DFT-r2SCAN predicts that Ba1 Nd2 O5 Zn1 (I4/mcm) has a heat of formation of -3.04 eV atom⁻¹.

PBE0 gives cubic Laves phase GdIr2 an average volume per atom of 17.9 Å^3/atom. Experimentally, GdIr2 (Fd-3m) has a volume of 17.93 Å³/atom (diffraction).

rev-vdW-DF2 gives 1T-PtS2 (P-3m1) (remark: without LO-TO splitting) a highest optical phonon frequency at Γ of 326 cm^-1. When PtS2 (P-3m1) is measured, the highest zone-centre phonon is 343 cm⁻¹ (film, Raman).

rev-vdW-DF2 gives hcp hafnium (P6_3/mmc) an average volume per atom of 21.9 Å^3/atom. In experiments on Hf (P63/mmc), the volume is 22.38 Å³/atom (diffraction).

optB86b-vdW gives LiF (Fm-3m) a heat of formation of -3.08 eV atom⁻¹. When LiF (Fm-3m) is measured, the formation enthalpy is -616 kJ/mol (298 K).

HSEsol predicts that chalcopyrite cadmium germanium phosphide (I-42d) has an a-axis length of 5.701 Å and a c-axis length of 10.768 Å. When it is measured, a = 5.74, c = 10.776 Å (chalcopyrite, 298 K).

r2SCAN+D3 predicts that AlSb (F-43m) has a polycrystalline shear modulus G of 32.8 GPa, an isotropic modulus of elasticity E of 82.7 GPa, a ν_iso of 0.261, an elastic stiffness constant C11 of 88.0 GPa, an elastic stiffness constant C12 of 42.4 GPa and an elastic stiffness constant C13 of 42.4 GPa. Experimentally, it has a shear modulus of 32.5 GPa (isotropic average), a Young's modulus of 83 GPa (polycrystal, 298 K), a Poisson's ratio of 0.268 (isotropic average of measured elastic constants), a C11 of 87.7 GPa and a C12 of 44.27 GPa (single crystal, 300 K).

r2SCAN0 gives α-bismuth oxide (P2_1/c) an average volume per atom of 16.7 Å^3/atom. As measured, it has a volume of 16.51 Å³/atom (diffraction).

r2SCAN0 gives B4C (Cm) an a-axis length of 8.718 Å, a b-axis lattice constant of 5.575 Å, a c-axis length of 5.025 Å and a crystallographic angle β of 118.80 °.

PBE+U gives rhombohedral vanadium sesquioxide an incompressibility of 196 GPa. In experiments on it, the bulk modulus is 173.5 GPa.

rVV10 gives L12 Zr3Al a spin moment of zirconium of 0.00 μ_B.

HSE06+D3 gives columbite cobalt niobate (remark: D3 may have made this false) a calculated bandgap of 3.74 eV.

vdW-DF3-opt2 predicts that fcc Ir (Fm-3m) has an average volume per atom of 14.3 Å^3/atom. Experimentally, it has a volume of 14.15 Å³/atom (diffraction).

G0W0 from PBE gives Bi1 Ge1 Rb1 S4 (P2_1/c) (geometry from r2SCAN plus rVV10 nonlocal correlation) a calculated minimum vertical gap between the valence and conduction bands of 2.89 eV.

DFT-HSE06 predicts that Nb2 S11 Tl4 (P-1) has a calculated minimum vertical gap between the valence and conduction bands of 2.11 eV.

BEEF-vdW predicts that Cd1 Cs1 Gd1 Se3 (Cmcm) has a heat of formation of -1.41 eV atom⁻¹.

B3LYP predicts that Ta2AlC MAX phase (P63/mmc) has an incompressibility of 190 GPa. As measured, Ta2AlC (P63/mmc) has a bulk modulus of 251 GPa (MAX phase).

PBE+D3 gives lead germanate (Pb5Ge3O11) (P3) an average volume per atom of 17.5 Å^3/atom. Measurements on it find a volume of 16.95 Å³/atom (298 K, diffraction).

DFT-PBEsol predicts that sillenite Bi12GeO20 has an incompressibility of 61 GPa. Experimentally, it has a bulk modulus of 63 GPa (powder, synchrotron X-ray diffraction under pressure).

r2SCAN+D4 predicts that tetragonal barium peroxide has a calculated minimum vertical gap between the valence and conduction bands of 2.69 eV.

HSEsol predicts that η-carbide-type Ti4Ni2O has an elastic stiffness constant C33 of 343 GPa, an elastic stiffness constant C44 of 119 GPa and an elastic stiffness constant C66 of 119 GPa.

DFT-PBEsol predicts that calcite-type magnesium carbonate has an εs of 6.9. When it is measured, the static permittivity is 8.1 (298 K).

BLYP predicts that BaMn2Sb2 (I4/mmm) has a calculated bandgap of 0.35 eV. Measurements on it find a band gap of 0.41 eV (tetragonal ThCr2Si2-type, four-probe electrical resistivity).

B3LYP predicts that chalcopyrite zinc silicon arsenide has a heat of formation of -0.27 eV atom⁻¹. In experiments on ZnSiAs2 (I-42d), the formation enthalpy is -92.9 kJ/mol.